With r²SCAN, we obtain for Ca3Fe2O5I2 (I4/mmm) a net magnetization of 0.00 μB/atom. With r²SCAN, we obtain for Fe3Co (R-3m) a ΔEf of -0.13 eV per atom. Calculations on Cs2BaSrCl6 (P21/c) (no spin) with r²SCAN yield a mass per unit volume of 3.09 g/cm^3 and an atomisation energy per atom of 3.93 eV per atom. When Ba2CoO4 (P21/c) is measured, the volume is 16.64 Å³/atom (293 K, diffraction). Calculations on Ba2CoO4 (P21/c) with PBE0 yield an average volume per atom of 17.0 Å^3/atom. Calculations on Li3Ni2Si2 (R-3m) (without spin polarization) with r²SCAN yield a mass per unit volume of 3.48 g/cm^3, an atomisation energy per atom of 3.72 eV per atom and a D(EF) of 0.284 per eV per atom. Calculations on Mn5Ga3 (P4/mmm) with r²SCAN yield a ΔEf of -0.18 eV per atom. With r2SCAN+U, we obtain for Co4Mn11O24 (Cm) a maximum on-site magnetic moment of 4.12 Bohr magnetons, a magnetic polarization J of 0.73 T and a ferromagnetic stabilization energy relative to the lowest competing magnetic order of -31 meV per magnetic atom. Calculations on Tl2FeSe2 (C2/m) (double counting: following, kelvin: 600) with PBEsol+DMFT at 600 K yield a share of the density of states projected onto magnetic ions at the poorer edge of that gap of 0.0 %. As measured, BiCuOS (P4/nmm) has a band gap of 1.07 eV (approximate) and a band gap of 1.07 eV (powder, infrared diffuse reflectance). Calculations on BiCuOS (P4/nmm) with HSE06+D3 yield a calculated smallest valence-to-conduction band separation at the same k-point of 1.86 eV, a calculated Eg^SOC of 1.19 eV, a mass per unit volume of 8.74 g/cm^3 and a formation energy with respect to competing phases of -61 meV atom⁻¹. Calculations on YAuCl6 (C2) with r²SCAN yield a net magnetization of 0.00 μB/atom. Calculations on As2SeS2 (Cmc21) with r2SCAN+rVV10 yield an average volume per atom of 26.4 Å^3/atom. With r2SCAN+U, we obtain for Ba3Mo2O6 (I4/mmm) a mass per unit volume of 6.47 g/cm^3, a formation energy with respect to competing phases of 125 meV atom⁻¹ and a D(EF) of 0.24 per eV per atom. With r²SCAN, we obtain for Fe6ZnInH2 (P-6m2) an average volume per atom of 10.8 Å^3/atom. With r²SCAN, we obtain for PtPb2 (Fm-3m) a mass per unit volume of 13.13 g/cm^3, a formation energy with respect to competing phases of 8 meV atom⁻¹, an atomisation energy per atom of 4.00 eV per atom and a D(EF) of 0.45 per eV per atom. With PBE0, we obtain for RbSiF5 (Pna21) a net magnetization of 0.00 μB/atom. Measurements on CdIn2S4 (Fd-3m) find a volume of 22.48 Å³/atom (diffraction). Calculations on CdIn2S4 (I-4) with r2SCAN+rVV10 yield an average volume per atom of 25.5 Å^3/atom. With r²SCAN, we obtain for AgBiO2 (R-3m) a calculated electronic band gap of 1.15 eV. With r2SCAN+U+rVV10, we obtain for KMnO2 (C2/m) a maximum on-site magnetic moment of 3.33 Bohr magnetons, a magnetic polarization J of 0.00 T and a ferromagnetic stabilization energy relative to the lowest competing magnetic order of -43 meV per magnetic atom. Calculations on Pb(OH)2 (Aea2) with r2SCAN+rVV10 yield an average volume per atom of 13.8 Å^3/atom. Calculations on Eu3In2C2 (I4/mmm) with r²SCAN yield an average volume per atom of 25.3 Å^3/atom. Calculations on FeTaSe3 (P21/m) with r2SCAN+rVV10 yield a ΔEf of -0.70 eV per atom. With r2SCAN+rVV10, we obtain for MnFeGe (P4/nmm) a ΔEf of -0.15 eV per atom. Calculations on RbSbF6 (R-3) with r2SCAN+rVV10 yield an average volume per atom of 15.3 Å^3/atom. With r²SCAN, we obtain for TiIr2Si2 (P-3m1) a net magnetization of 0.00 μB/atom. Calculations on Ca5Os2H12 (Cm) with r²SCAN yield a net magnetization of 0.00 μB/atom. Calculations on RbFePdF6 (F-43m) (transition: Curie) with PBE+U linear response, mean field yield a mean-field TC from linear-response exchange parameters of 678 K. With HSE, we obtain for SrLu2SnO6 (P21) a calculated smallest valence-to-conduction band separation at the same k-point of 5.57 eV. Calculations on La2Hf4O11 (Cm) (gap: HSE06, wavelength: 589, thickness: 500) with r2SCAN with independent particles and HSE06's gap, at long wavelengths yield a static refractive index in the independent-particle approximation of 2.06 and an independent-particle birefringence Δn in the long-wavelength limit of 0.013. With GGA-PBE, we obtain for Rb2ICl2 (Cmmm) a net magnetization of 0.00 μB/atom. Calculations on CeCrB4 (Cmmm) with r²SCAN yield an average volume per atom of 10.3 Å^3/atom. With HSE, we obtain for Cu2CdSnTe4 (I-42m) a calculated smallest valence-to-conduction band separation at the same k-point of 0.71 eV. With the RPA on formation and cohesion (on PBEsol's orbitals), we obtain for TiAs (P63/mmc) (remark: from hcp Ti and grey As) a RPA formation energy of -0.98 eV per atom.